At the GFN1-xTB (tight binding) level, hexagonal MoSSe (space group #187) (remark: doubtful: it relaxed to a cell whose proportions differ from the given one's by over 8%) shows a calculated electronic band gap of 0.52 eV. In experiments on MoSSe (P3m1), the optical gap is 1.78 eV (film, 1 layer, 0 K, photoluminescence of the neutral exciton). According to PBEsol, PtNiGe (space group Pm) has a density of states N(E) averaged over approximately EF ± 0.4 eV of 0.296 states/eV per atom. According to PET-OMat-S (machine-learned potential), orthorhombic ordered Ge0.4Si0.6 (space group #44) (-0.5% uniaxial strain along [001]) has a cell volume per atom of 21.6 A^3/atom. According to PBE+U, monoclinic Tl2CoSiO4 (space group #7) has an a of 5.442 angstrom, a b lattice parameter of 5.783 angstrom, a unit cell dimension c of 9.649 angstrom and a lattice angle β of the conventional cell of 123.4 deg. At the LDA level, trigonal ZrSn2S2Se4 (space group #156) (remark: doubtful: the gap is so narrow that the bands may be inverted) shows a me* of 0.46 mₑ. At the PBEsol level, MnP-type PdSi (space group Pnma) shows a density of 7.679 g/cm³, a mean NN distance of 2.430 angstrom, an a of 5.548 angstrom, a b lattice parameter of 3.450 angstrom, a unit cell dimension c of 6.077 angstrom and a mean bond length between the Pd site and its 6 nearest neighbours of 2.501 angstrom. When it is measured, the density is 7.62 g/cm³ (MnP type, X-ray density) and a = 5.617, b = 3.391, c = 6.153 Å (diffraction, on the paper's own axes). At the PBE level, orthorhombic ferric niobate (space group #65) (remark: doubtful: it includes the strain energy of another functional's geometry) shows an E_form of -2.02 eV/atom. According to SevenNet-0 (machine-learned potential), a freestanding sheet of BiSbTe3 (+3% biaxial strain in its plane) has a frequency of the lowest Γ-point optical mode (negative values denote imaginary frequencies) of 34.95 cm-1. According to PBEsol, Cu3Au-type PtNi3 (remark: doubtful: it includes the strain energy of another functional's geometry) has an E_form of -0.04 eV/atom. At the r²SCAN level, zincblende cadmium(II) telluride shows a me* of 0.09 mₑ. When it is measured, the electron mass is 0.11 m_e (298 K). According to PBE, tetragonal Ru-Pt-Co-Al compound Ru2PtCoAl2 (space group #99) has a density of states N(E) averaged over approximately EF ± 0.2 eV of 0.755 states/eV per atom, a spin polarisation of the electronic states near the Fermi level of 18.89 % and a maximum local spin moment of 1.371 Bohr magnetons. According to LDA, cubic strontium nickel tungstate (space group #225) (remark: doubtful: the run may have ended in a false, metastable or unconverged electronic or spin state) has an E_form of -2.63 eV/atom. At the PBE level, Hf3NbO8 (space group Pmm2) (-2.25% uniaxial strain along [001]) shows a maximum distance from Nb to its first-shell neighbors of 2.051 angstrom and an average transverse strain of 0.235 %. At the GW (G0W0 from PBE) level, half-Heusler TaFeSb (+1% biaxial strain in the (001) plane, other dimensions held) shows a calculated minimum direct band gap of 1.010 eV. According to PBE, rhombohedral iron cobalt silicide (FeCoSi4) (space group #166) (+2.4% biaxial strain in the (0001) plane) has a calculated electronic band gap of 0.00 eV. At the SCAN level, orthorhombic Fe-Pt-Ni compound Fe2Pt3Ni3 (space group #25) shows a net magnetic moment μ of 1.28 μB per atom. According to PBE, Ta2CN (space group P-6m2) (+2.4% uniaxial strain along [0001]) has a frequency of the lowest Γ-point optical mode (negative values denote imaginary frequencies) of 121.1 cm-1. At the PBEsol level, orthorhombic MnNF (space group #31) (+2% uniaxial strain along [001]) shows a cell volume per atom of 10.6 A^3/atom. According to PBE, monoclinic Y4PO4Cl (space group #10) (remark: doubtful) has a reciprocal of the direction-averaged inverse hole effective mass of 0.873 mₑ. According to LAK, cubic lithium gold antimonide (Li2AuSb) (space group #216) (+2.4% uniaxial strain along [111]) has a cell volume per atom of 18.7 A^3/atom. In the lab, unstrained Li2AuSb (F-43m) shows a volume of 16.71 Å³/atom (diffraction). According to PBEsol, trigonal Ge2V2Te5 (space group #164) (P-3m1 order with 0% unlike pairs) has a net magnetic moment μ of 0.56 μB per atom. At the PBE level, Ni3Cu5 (space group P2/m) shows an E_form of 0.03 eV/atom. At the r²SCAN level, orthorhombic lutetium chromite (space group #62) (at 3 GPa) (remark: not the ground state) shows a maximum local spin moment of 2.366 Bohr magnetons. Experiment gives LuCrO3 (orthorhombic perovskite (GdFeO3 type), Pnma) at ambient pressure an ordered moment of 2.76 μB (for Cr, 1.5 K, neutron powder diffraction). According to HSE06@PBE, monoclinic Cd4SSe2Te (space group #6) has a calculated electronic band gap of 0.95 eV.